Calculated properties

YScO3 (Pm-3m) by DFT (r2SCAN) => density 4.738 g/cm³, mean distance to the nearest neighbour 2.163 Å, lattice constant a 3.995 Å, shortest distance from Sc to another atom 1.997 Å; vs observed: YScO3 (perovskite, Pnma): density 4.931 g/cm³ (from unit-cell volume)
Os2FeSn (Fm-3m) by PET-OMat-S (machine-learned potential) => volume 15.3 Å³/atom
Al₂ClN (P3m1) by optB88-vdW (remark: doubtful) => density of states within about 0.4 eV of the Fermi level 0.105 states/eV per atom
N₂NbZr (P-6m2) by DFT (PBEsol) => volume 13.0 Å³/atom
ZrGeO₄ (zirconium orthogermanate) (Pmma) by PBE+rVV10L => hole mass (harmonic mean over directions) 2.198 m_e
O₉Pb₃SnTi₂ (P4/mmm) by MACE-MPA-0 (machine-learned potential) (remark: without LO-TO splitting) => highest zone-center phonon frequency 743 cm-1
FeNi₃ (Pmmn) by DFT (PBE) => formation energy -0.08 eV/atom
SiSn (P3m1) by vdW-DF2 => volume 31.0 Å³/atom
AgBr₂F₃Na₄ (Immm) by DFT (PBEsol) => longest distance from Br to its first shell of neighbours 3.025 Å
Ag2I3 (R-3c), at 8 GPa by DFT (PBE) => density of states within about 0.2 eV of the Fermi level 0.796 states/eV per atom
Fe₄MnNi₃Pt₂ (Pm), -1% uniaxial strain along [010] by DFT (PBE) => density of states within about 0.2 eV of the Fermi level 0.717 states/eV per atom, spin polarisation near the Fermi level -40.05 %, largest spin moment on one atom 3.316 μB, energy relative to the unstrained cell 0.958 meV/atom, uniaxial stress, positive in tension -2.315 GPa
BiFe₂O₆Sc (R3), at 3 GPa by DFT (PBE) => largest spin moment on one atom 3.528 μB
Ag₃Sb (Pmmn) by DFT (r2SCAN) (remark: doubtful: it includes the strain energy of another functional's geometry) => formation energy 0.05 eV/atom; vs observed: formation enthalpy -0.5199 kJ/mol, or -0.001347 eV/atom (powder)
BaSnTi2O6 (Amm2) by WC (remark: without LO-TO splitting) => highest zone-center phonon frequency 797 cm-1
Se5Te (C2), -3% biaxial strain in the (010) plane by SevenNet-l3i5+D3(BJ) (machine-learned potential) => energy relative to the unstrained cell 7.011 meV/atom, mean in-plane stress, positive in tension -1.400 GPa
AgSbS₂ (silver antimony disulfide) (Pmmm), +1.6% biaxial strain in the (001) plane by PET-OMat-S (machine-learned potential) => energy relative to the unstrained cell 1.955 meV/atom, mean in-plane stress, positive in tension 0.766 GPa
SbTiNbO6 (P-1), -1% biaxial strain in the (001) plane by DFT (r2SCAN) => hole mass (harmonic mean over directions) 1.140 m_e, energy relative to the unstrained cell 2.031 meV/atom, mean in-plane stress, positive in tension -2.427 GPa
GeO₈SiZr₂ (I-4) by rigid-ion Morse (force field) => volume 10.2 Å³/atom
Cl₄Hf₂SSe (P4/mmm) by rev-vdW-DF2 (remark: doubtful) => hole mass (harmonic mean over directions) 0.325 m_e
Sn2C3Si3 (P3m1) by MACE-MPA-0 (machine-learned potential) (remark: without LO-TO splitting) => highest zone-center phonon frequency 769 cm-1
MgGeN₂ (magnesium germanium nitride) (P3m1), +3% biaxial strain in the (0001) plane, other dimensions held by RPBE => energy relative to the unstrained cell 19.09 meV/atom, mean in-plane stress, positive in tension 7.253 GPa
Cu2Sb-type manganese aluminum germanide (P4/nmm), -3% uniaxial strain along [001] by WC => density of states within about 0.2 eV of the Fermi level 0.587 states/eV per atom, spin polarisation near the Fermi level -63.24 %, largest spin moment on one atom 1.609 μB; vs observed: unstrained MnAlGe (Cu2Sb type, P4/nmm): ordered moment 1.7 μB (for Mn, M(I) site)
CdMg₃S₄ (P-43m) by PBE0@PBE => calculated band gap 4.45 eV
corundum-type dititanium trioxide (R-3c), -1% biaxial strain in the (10-10) plane by DFT (PBE) => lattice constant c 13.88 Å, density 4.573 g/cm³, mean distance to the nearest neighbour 2.010 Å, shortest distance from O to its first shell of neighbours 2.007 Å, longest distance from O to its first shell of neighbours 2.083 Å, strain normal to the (10-10) plane 0.952 %; vs observed: unstrained Ti2O3 (R-3c): a = 5.126, c = 13.878 Å (diffraction); unstrained Ti2O3 (corundum, R-3c): density 4.574 g/cm³ (298 K, X-ray diffraction)